Calculated properties

* Ti6PdPt (space group No. 200), under biaxial strain of +2.25% in the (110) plane: EAM (force field) cell volume per atom 17.6 Å^3/atom
* Ta4Mo (space group No. 166): MACE-MPA-0 (machine-learned potential) cell volume per atom 17.6 Å^3/atom
* FeSi-type RuSi, uniaxial strain ∥ [001]: -3%: r2SCAN (remark: without LO-TO splitting) ω_max(Γ) 455 cm⁻¹
* ScHfN2 (space group P63/mmc): r2SCAN cell volume per atom 11.6 Å^3/atom
* KTlCu4Nb2S8 (space group No. 6): HSE06 volumetric mass density 3.949 g/cm³, mean nearest-neighbor separation 2.424 Å, cell parameter a 5.573 Å, unit-cell edge length b 7.577 Å, c-axis lattice parameter 9.706 Å, interaxial angle β in the conventional cell 105.4 °
* Y2ZnIn (space group No. 225): LDA N(E) within ~0.2 eV of EF 0.766 states/eV per atom, mean Fermi velocity ⟨vF⟩ 3.081 10⁵ m/s
* RaAuTeF (space group No. 129): HSE06 cell volume per atom 25.9 Å^3/atom
* La2CoSn (space group No. 160): r2SCAN formation enthalpy -0.26 eV per atom
* Pb3Sn2HgTe6 (space group No. 12): HSEsol cell volume per atom 31.4 Å^3/atom
* ZnZr3N4 (space group No. 139): MACE-MPA-0 (machine-learned potential) cell volume per atom 11.7 Å^3/atom
* Cu2Al3 (space group No. 164), applied [11-20]–[0001] shear of +3.6%: HSE06 (remark: without LO-TO splitting) ω_max(Γ) 348 cm⁻¹
* alpha-SnSe: HSE06 (remark: doubtful: it includes the strain energy of another functional's geometry) formation enthalpy -0.44 eV per atom; vs experimental value: formation enthalpy = -21.7 kcal/mol (298 K, hot-zone calorimetry)
* HfTi2In (space group Pmmm): r2SCAN N(E) within ~0.2 eV of EF 1.235 states/eV per atom, mean Fermi velocity ⟨vF⟩ 2.297 10⁵ m/s, Drude ħω_p (rms average over x, y and z) 3.761 eV, orientation-averaged ρλ product 10.72 10⁻¹⁶ Ω m²
* PdF4 (space group Fdd2), +0.8% biaxial strain in the (001) plane: r²SCAN+D3(BJ)-ATM cell volume per atom 12.4 Å^3/atom; vs experimental value: unstrained PdF4 (Fdd2): volume = 12.57 Å³/atom (diffraction)
* Au2Ga2Te3Se (space group No. 5), under biaxial strain of -3.6% in the (001) plane: PBEsol cell volume per atom 27.2 Å^3/atom
* Sc2In3AlN6 (space group No. 65): HSE06 theoretical Eg^dir 2.309 eV
* δ1-MoN: LDA (remark: without LO-TO splitting) ω_max(Γ) 521 cm⁻¹
* ZrHfGeS6 (space group No. 156): GW (G0W0 from HSE06) theoretical Eg^dir 2.318 eV
* wurtz-stannite Ag2CdSiS4, under biaxial strain of +0.8% in the (010) plane: r²SCAN+D4 cell volume per atom 22.1 Å^3/atom
* HfBr4 (space group No. 13): r²SCAN+D3(BJ) cell volume per atom 32.3 Å^3/atom
* Ta2Mo4CrWN4 (space group I4mm): SevenNet-l3i5 (machine-learned potential) incompressibility 349 GPa
* RbKCaPbO4 (space group No. 10): LDA (remark: doubtful: it includes the strain energy of another functional's geometry) mixing enthalpy with respect to P2/m K2CaPbO4 and P2/m Rb2CaPbO4 18.72 meV per atom
* corundum-type In2O3 (space group No. 167): MACE-MPA-0 (machine-learned potential) cell volume per atom 13.2 Å^3/atom; vs experimental value: volume = 12.61 Å³/atom (diffraction)
* GaAl2As2Bi (space group No. 8): PET-OMat-S (machine-learned potential) (remark: without LO-TO splitting) ω_max(Γ) 339 cm⁻¹
* W2RuPt (space group No. 65): HISS N(E) within ~0.2 eV of EF 0.363 states/eV per atom, mean Fermi velocity ⟨vF⟩ 7.666 10⁵ m/s
* ScRuCoP2 (space group No. 119): r2SCAN ρ0λ along c 9.987 10⁻¹⁶ Ω m²
* 2H-ScCuO2 (space group No. 194), uniaxial strain ∥ [0001]: +2%: r2SCAN theoretical band gap Eg 2.53 eV; vs experimental value: unstrained ScCuO2 (phase not stated): optical gap = 3.3 eV
* ZnWF6 (space group No. 149): MS-PBEl (remark: doubtful: a missing or small moment may come from starting with too little spin, or none) N(E) within ~0.2 eV of EF 1.795 states/eV per atom
* ScIrPdIn (space group No. 119): r2SCAN (remark: without LO-TO splitting) ω_max(Γ) 249 cm⁻¹
* Sc3Pd2Cu (space group No. 123): r²SCAN+rVV10 (remark: doubtful: the average over energy may be far from the value at the Fermi level itself, and can even change the other way) N(E) within ~0.2 eV of EF 0.680 states/eV per atom
* AlTe (space group No. 166): RPA@r²SCAN formation enthalpy -0.56 eV per atom
* Sc2PN (space group No. 166): MACE-MPA-0 (machine-learned potential) cell volume per atom 14.9 Å^3/atom